Calculated properties

optB88-vdW run on NbRu2Al [Fm-3m], Hg(Al) defect, 1 in 8 finished: electronic density of states near the Fermi level (within about 0.4 eV) = 0.261 states/eV per atom
PBEsol run on Ca6As3BrCl2 [P31m] finished: direction-averaged optical dielectric constant = 5.224, static refractive index n(0) averaged over directions = 2.286
r2SCAN run on TaNbCN [I-4m2] (remark: doubtful: the cell and its end members may not have kept one structure) finished: formation energy referenced to the P4/mmm phases of Nb2CN and Ta2CN = -7.770 meV per atom
PBE run on Pb3SSeTe (100) surface [I4mm], 6.5 Å film (remark: doubtful: it includes the strain energy of another functional's geometry) finished: γ_surf = 0.34 J/m²
PBE run on Hg12S11I [C2] finished: calculated widest band gap in the vicinity of the Fermi level = 0.981 eV, calculated electronic gap between occupied and empty levels = 0.000 eV
PW91 run on Pt2Al3 [P-3m1] finished: electronic density of states near the Fermi level (within about 0.2 eV) = 0.173 states/eV per atom
HSE06 run on Cs2FI (100) surface [P4/mbm], 13.1 Å film finished: calculated minimum direct band gap = 3.274 eV
r2SCAN run on LiZn3 (0001) surface [P63/mmc], 4.3 Å film finished: electronic density of states near the Fermi level (within about 0.2 eV) = 0.363 states/eV per atom
PBE run on Tl9Sb2AsS9 [P3m1] finished: crystallographic density Dx = 6.431 g cm⁻³, mean nearest-neighbour distance = 2.683 angstrom, lattice parameter a = 9.830 angstrom, lattice parameter c = 7.549 angstrom, mean nearest-neighbour (NN) distance of arsenic for a coordination number of 3 = 2.288 angstrom, mean nearest-neighbour (NN) distance of antimony for a coordination number of 3 = 2.466 angstrom
PBE run on Mo (molybdenum) finished: atomic volume = 15.8 Å³ per atom; vs experiment: volume = 15.58 Å³/atom (diffraction)
PBE run on TiS2, V substituting for Ti in a sheet, 1 in 12 (remark: doubtful: the moment doesn't fit the electron count, so bands are partly filled on this k-mesh) finished: calculated electronic gap between occupied and empty levels = 0.000 eV
PBEsol run on 2H-SiGe (10-10) surface, 16.9 Å film, hydrogen-capped finished: E_surf with the bulk solid and H2 molecules as reference states = 0.248 J/m²
MACE-MPA-0 (machine-learned potential) run on InGaN2 (110) surface [I-42d], 3.4 Å film finished: γ_surf = 1.16 J/m²
PBE run on Ni2Cu [I4/mmm] finished: electronic density of states near the Fermi level (within about 0.2 eV) = 1.365 states/eV per atom, ⟨vF⟩ = 2.305 10⁵ m/s, DOS spin polarization near EF = -70.45 %, maximum atom-resolved spin moment = 0.472 μB
HSE06@PBE run on MgHg2Te3 (100) surface [I-4m2], 4.6 Å film finished: calculated electronic band gap = 2.17 eV
PBE+D3(BJ) run on SnCuO2 [P4mm], Al(Cu) defect, 1 in 8 finished: ΔE_sub = -4.43 eV